First-principles data

Formula; Symmetry; Functional; Remark; Calculated band gap [eV]; observed
SrCo4Si2; P4/nmm; DFT (r2SCAN); -; 0.0; -
Al5PdF18; #2; hybrid DFT (HSE06); -; 2.9; -
NH4Be2BO3F2; #146; hybrid DFT (HSE06); -; 8.1; NH4Be2BO3F2 (R32): optical gap = 8.12 eV (UV absorption edge)
HfTmTlSe4; #2; r²SCAN+rVV10; 4f levels left out; 1.3; -
Pb7TcS24; Cm; hybrid DFT (HSE06); -; 0.3; -
Hf3CO4; #166; DD-RSH-CAM with spin-orbit coupling; -; 2.2; -
pyrite-type MgTe2; -; r²SCAN+rVV10; -; 1.3; -
BiPb2TlCs4F12; #11; hybrid DFT (HSE06); -; 3.3; -
Mg3BN3; #194; hybrid DFT (HSE06); -; 2.6; -
NiMg; #129; DFT (r2SCAN); -; 0.0; -
GaBiO4; #65; hybrid DFT (HSE06); -; 0.8; -
ZnMgS2; #33; evGW0; -; 4.9; -